Computed values

MoN2Nb (space group P-6, no. 174), [11-20] axis strained uniaxially by -0.5%; PBEsol; electronic density of states near the Fermi level (within about 0.4 eV) 0.528 states/eV per atom; total energy per atom referenced to zero strain 0.240 meV atom⁻¹; uniaxial stress (+ tensile, − compressive) -1.246 GPa
CaScSe2Te2Y (space group P2/m, no. 10); r2SCAN+SOC (remark: doubtful: it includes the strain energy of another functional's geometry); ΔH_f -1.9 eV/atom
C3Hf3NTi (space group R3m, no. 160); MACE-MPA-0 (machine-learned potential); lowest optical-branch frequency at the BZ center (negative for an imaginary mode) 89.98 cm^-1
CdCl4Mg (space group C2/m, no. 12); BLYP+D3; incompressibility 35 GPa
BaCaFe2O6 (space group P4/mmm, no. 123), spin-paired calculation; RPBE; electronic density of states near the Fermi level (within about 0.2 eV) 1.428 states/eV per atom
rocksalt CZr (space group Fm-3m, no. 225); revPBE; V/N 13 Å³/atom; vs lab value: volume 12.98 Å³/atom (298 K, diffraction)
CuO6Sn5 (space group P4mm, no. 99); AM05 (remark: doubtful: it includes the strain energy of another functional's geometry); ΔH_f -1.1 eV/atom
GeSi3 (space group Pmn21), -1.5% biaxial strain in the (010) plane; HSE06@PBE; computed band gap 0.9 eV
TiAs (space group P63/mmc), +4.5% shear strain between [1-100] and [11-20]; PBEsol; electronic density of states near the Fermi level (within about 0.2 eV) 0.422 states/eV per atom; total energy per atom referenced to zero strain 6.319 meV atom⁻¹; τ_shear 2.665 GPa
AlGa2O6Sc (space group P1, no. 1), (100)-plane biaxial strain: +1.5%; PBE0+D3(BJ)-ATM; computed band gap 5.5 eV
MgO5Sn2 (space group Cmcm, no. 63); LAK (remark: doubtful); direction-averaged hole mass m_h (harmonic mean) 1.529 m0
Hf2O6PbSr (space group P4/mmm, no. 123); MACE-MPA-0 (machine-learned potential); V/N 14 Å³/atom